| Formula | Symmetry | Case | Functional | Remark | Result | experiment |
|---|---|---|---|---|---|---|
| (10-11)-oriented rhombohedral Co2Fe5 surface | R-3m, rhombohedral | 10.1 Å thick film | DFT (r2SCAN) | doubtful: it includes the strain energy of another functional's geometry | E_surf 3.0 J/m² | - |
| cubic NbNaO3 | - | - | mBJ | - | theoretical VBM–CBM gap 2.6 eV | optical gap 3.29 eV (cubic, powder, polymerised gel synthesis, UV-visible absorption) |
| (001)-oriented orthorhombic Pt5RhTa6 surface | Immm, orthorhombic | 11.8 Å thick film | hybrid DFT (HSE06) | - | workfunction 4.5 eV | - |
| cubic Ga2V3N | P4132, cubic | F dopant on a N site (F_N), 1 in every 4 substituted | DFT-PBEsol | - | ΔE_sub 1.5 eV | - |
| orthorhombic Sn2RhLa | Cmcm, orthorhombic | - | DFT (r2SCAN) | - | formation energy per atom -0.8 eV per atom | - |
| orthorhombic VTi2ZrN4 | F222, orthorhombic | neutral missing N atom (Va_N) (next to 3 Ti, 1 V and 2 Zr), 32-atom supercell, referenced to the pure elements | DFT-PBEsol | - | E_form 2.6 eV | - |
| orthorhombic BiPd3Ca | Imma, orthorhombic | - | OFR2 | - | N(E) within ~0.4 eV of E_F 0.481 states/eV per atom | - |
| (10-10)-oriented hexagonal GaIrFe surface | P-62m, hexagonal | 4.1 Å thick film | DFT (r2SCAN) | - | net magnetic moment μ 1.2 μ_B/atom | - |
| rhombohedral AlRh3La2 | R-3m, rhombohedral | neutral Al-on-Rh antisite defect (AlRh), 24-atom supercell, referenced to the pure elements | MS-B86bl | doubtful: it includes the strain energy of another functional's geometry | E_form 1.2 eV | - |
| L12 GaFe3 | - | - | r2SCAN+rVV10 | - | N(E) within ~0.4 eV of E_F 0.443 states/eV per atom; spin polarization near the Fermi level -45.94 %; maximum atom-resolved spin moment 2.579 μB | GaFe3 (Fm-3m): ordered moment 1.7 μB (for Fe) |
| monoclinic CuPtTe4 | P2/m, monoclinic | neutral missing Te atom (VTe) (next to 1 Cu and 2 Pt), supercell size: 48 atoms | DFT (r2SCAN) | - | average outward relaxation of the first-neighbor shell around the defect 0.064 Å; maximum displacement of a host atom from its unrelaxed position 0.218 Å | - |
| Mo4W3Nb4 | - | (110)-oriented film, thickness t ≈ 9 Å (ordered-cell indices), Ta substitution at the outermost W sites | DFT (LDA) | - | N(E) within ~0.2 eV of E_F 0.783 states/eV per atom | - |